DFT results

CoCu2 (space group Fm-3m) by MACE-MPA-0 (machine-learned potential) (remark: without LO-TO splitting) => highest Γ-point phonon frequency 227 1/cm
Li4Zn4AsP3 (space group #215) by RPBE => direction-averaged hole mass mh (harmonic mean) 0.195 m0, excess enthalpy over a mechanical mixture of F-43m LiZnP and F-43m LiZnAs 3.993 meV per atom
Co (space group Fd-3m), (111) surface, 13.2 Å film by r2SCAN+rVV10 => magnetization M 1.89 μB per atom
Si7Ge (space group #8) by Tersoff (force field) => volume 20.3 A^3/atom
Hf2SiGeO8 (space group #65) by PBE => ΔEf -2.64 eV atom⁻¹
Ta2Si (space group I4/mcm), neutral Ta vacancy, 24-atom cell, Ta-rich by PET-MAD-S 1.6 (machine-learned potential) => defect formation energy 3.04 eV
AgCuAl (space group #107), (100) surface plane, 14.2 Å film by r2SCAN => surface energy σ 1.46 J/m²
AlGa3As4 (space group Pm-3m), neutral As-on-Al antisite, 32-atom cell, from the pure elements by AM05 (remark: doubtful: it includes the strain energy of another functional's geometry) => defect formation energy 0.61 eV
CaZrTa2O8 (space group C2), Mo substituting for Ta (site 2 of 2), 1 in 4 by PBEsol => substitution energy 3.53 eV
4H-zinc sulfide (space group #186), (11-20) surface plane, 9.5 Å film by r2SCAN (remark: doubtful: it includes the strain energy of another functional's geometry) => surface energy σ 0.53 J/m²
Cd3HgS2Se2 (space group #8), (010) surface plane, 4.3 Å film by PBE => theoretical energy band gap 2.00 eV
indium monosulfide (InS) (space group #58), (010) surface plane, 5.3 Å film by PBE+D3 (remark: doubtful: it includes the strain energy of another functional's geometry) => surface energy σ 0.81 J/m²
yttrium platinum antimonide (YPtSb) (space group #216), (110) surface plane, 6.9 Å film by r2SCAN => mean nearest-neighbour (NN) spacing 2.764 angstrom, slab thickness d between the centres of the outermost atoms 4.943 angstrom, shortest interatomic distance 2.688 angstrom
BaCaTi2O6 (space group Pmm2), Sr substituting for Ca, 1 in 4 by rev-vdW-DF2 (remark: doubtful: it includes the strain energy of another functional's geometry) => substitution energy -0.35 eV
ZnPb3 (space group Pm-3m) by PBE (remark: doubtful: the cell and its end members may not have kept one structure) => ΔE_mix vs. Fm-3m Pb and Fm-3m Zn 120.5 meV per atom
KSn2AsBr2 (space group #187), (11-20) surface plane, 6.3 Å film by r2SCAN => theoretical minimum direct band gap 0.437 eV
3C-silicon carbide (space group #216), B incorporated on the C sublattice, 1 in 16 by r2SCAN (remark: doubtful) => net spin magnetic moment per cell 0.077 μ_B, max. atomic spin moment ms 0.013 μ_B
trirutile magnesium tantalate, (001) surface plane, 9.2 Å film by PBEsol => surface energy σ 2.14 J/m²
Nb6PbSi (space group #200) by r2SCAN (remark: doubtful: the cell and its end members may not have kept one structure) => excess enthalpy over a mechanical mixture of Pm-3n Nb3Si and Pm-3n Nb3Pb 34.27 meV per atom
TiVS4 (space group #164), Ga incorporated on the vanadium sublattice, under -2.4% of biaxial strain in the (0001) plane, 1 in 4 by LDA (remark: doubtful) => net spin magnetic moment per cell 0.540 μ_B
Zn3Se2S (space group Imm2) by r2SCAN => volume 21.6 A^3/atom
Sc4AlN5 (space group Immm), (010) surface, 8.9 Å film by PBEsol => IP 3.72 eV
KTaO3 (space group Pm-3m) by SevenNet-l3i5 (machine-learned potential) => volume 13.1 A^3/atom [measured: volume 12.69 Å³/atom (298 K, diffraction)]
AlTaO4 (space group C2/m), (100) surface, 11.6 Å film by HSE06@PBE => electron affinity 3.01 eV
α-cristobalite SiO2 (space group P41212), (001) surface, 8.9 Å film by HSE06 => electron affinity 4.03 eV [measured: SiO2 (amorphous): electron affinity 0.9 eV (300 K, approximate)]
rutile germanium dioxide (space group #136), (101) surface plane, 4.8 Å film by PBEsol => theoretical energy band gap 3.47 eV [measured: bulk GeO2 (rutile, P42/mnm): band gap 4.68 eV (10 K, optical absorption)]
W2NbMoGe2Si6 (space group #6) by r2SCAN+rVV10 => electronic density of states near the Fermi level (within about 0.4 eV) 0.215 states/eV per atom
Ti2HfCN2 (space group P3m1) by r2SCAN => cell parameter a 3.104 angstrom, cell parameter along the c axis 7.538 angstrom
GeSi5N8 (space group #6), S incorporated on the N sublattice (site 6 of 8), 1 in 24 by MACE-MPA-0 (machine-learned potential) => substitution energy 2.79 eV
SrPbZrTiO6 (space group #82), (100) surface plane, 8.6 Å film by PBE => electron affinity 3.26 eV
Bi2RuFeO6 (space group #146) by SCAN => electronic density of states near the Fermi level (within about 0.4 eV) 0.477 states/eV per atom, electron spin polarization in an energy window around EF -9.09 %, max. atomic spin moment ms 3.944 μ_B
rhombohedral antimony selenide (space group #166), 2D slab, 2 layers by HSE06+D3(BJ) (remark: doubtful: the step to a band edge, which was taken from another method's bands, may not hold here) => IP 5.34 eV [measured: Sb2Se3 (orthorhombic, Pbnm setting, Pnma): ionisation energy 5.13 eV ((100) face, XPS valence band edge and secondary electron cut-off)]